DFT results

formula, symmetry, method, result, experiment
rhombohedral Fe2Cu20O13, R-3m, r2SCAN+U, formation energy -0.69 eV per atom, -
tetragonal Sr2ON2, I41/amd, HSE06, theoretical least direct gap 1.55 eV, -
CdI2-type TiTe2, -, optB86b-vdW, volume 26.5 Å³ per atom, volume = 26.76 Å³/atom (diffraction)
Sr2Ga2Te5, Pna21, "the learned potential PET-MAD, at its own relaxed structure and not DFT's", "volume in a learned potential, at its own relaxed structure 34.53 Å³ per atom; formation energy in a learned potential, at its own relaxed structures -1.132 eV per atom; energy above rivals in a learned potential, at its own relaxed structures 36 meV per atom", -